1. BeMg2SeTe2 [Imm2, No. 44], +2.4% biaxial (010) strain at constant perpendicular cell length: AK13 computed smallest direct gap 3.300 eV
2. C5H6N2O5 [P-1, No. 2], at p = 6 GPa: evGW0@r²SCAN computed smallest direct gap 5.015 eV
3. SnB2ZrO6 [R-3]: r²SCAN0 computed smallest direct gap 5.684 eV
4. ScGa2InN4 [Pmm2]: PBE0 computed smallest direct gap 3.156 eV, median energy of the optical transitions 8.055 eV
5. Na4TeO5 [I4, No. 79], +1% biaxial (110) strain at constant perpendicular cell length: optB88-vdW computed smallest direct gap 2.093 eV
6. BaAl4S7 [C2/c, No. 15]: HSE12s computed smallest direct gap 3.909 eV
7. Cd8SSe2Te5 [Pmm2, No. 25]: r2SCAN computed smallest direct gap 0.797 eV
8. B1 cadmium selenide: HSEsol (remark: doubtful) computed smallest direct gap 1.907 eV; vs measured: CdSe (P63mc): band gap 1.75 eV (298 K)
9. cotunnite-type stannous chloride: r2SCAN computed smallest direct gap 2.972 eV; vs measured: band gap 3.9 eV (300 K, diffuse reflectance)
10. POI3 [Pmn21, No. 31]: DD-RSH-CAM (remark: doubtful: the differences between the cells may be largely numerical noise or rounding) computed smallest direct gap 4.516 eV
11. Sr2SOCl2 [C2, No. 5]: HSE12s computed smallest direct gap 3.979 eV
12. Ag6Si2O7 [P2/c]: HSEsol computed smallest direct gap 1.690 eV
13. RaZn2P2 [P-3m1], on the lattice of RaCd2P2: HSE06 computed smallest direct gap 1.040 eV
14. bismuth trifluoride [P63/mmc, No. 194], at p = 5 GPa: HSE06 computed smallest direct gap 6.944 eV, median energy of the optical transitions 9.751 eV
15. CdBe2S3 [Cc, No. 9], lattice fixed to that of MgBe2S3: r2SCAN computed smallest direct gap 3.572 eV
16. Cs2GeClBr3 [Immm, No. 71], -3% biaxial (001) strain at constant perpendicular cell length: HSE06 computed smallest direct gap 1.644 eV, hole mass (harmonic mean over directions) 0.157 m_e, energy relative to the unstrained cell 11.22 meV/atom, mean in-plane stress, positive in tension -1.677 GPa
17. ZnTe [P6422], -1% biaxial strain in the (10-10) plane: TASK computed smallest direct gap 1.528 eV; vs measured: unstrained ZnTe (sphalerite, F-43m): band gap 2.2 eV
18. AgNCO [R3m, No. 160], lattice fixed to that of NaNCO: GW (G0W0 from PBE) computed smallest direct gap 3.465 eV
19. AlSnSb [P-3m1, No. 164]: HSE06 computed smallest direct gap 0.966 eV
20. C12H14Cl2N2O8 [P-1, No. 2]: HSE06+D3 computed smallest direct gap 4.775 eV
21. SiN [Pnnm], at 8 GPa: TM computed smallest direct gap 2.124 eV
22. carbonyl sulfide [R3m, No. 160]: HSE06+D3 computed smallest direct gap 6.373 eV, shear modulus (Hill average) 2.58 GPa, Young's modulus (Hill average) 6.59 GPa, elastic constant C11 7.60 GPa, elastic constant C12 3.48 GPa, elastic constant C13 0.84 GPa
23. Na2SrSe2 [P-3m1, No. 164], (11-20) plane strained biaxially by -1%: r²SCAN0 computed smallest direct gap 4.373 eV
24. C6H10INO2 [P-1, No. 2], at p = 4 GPa: rVV10 computed smallest direct gap 3.476 eV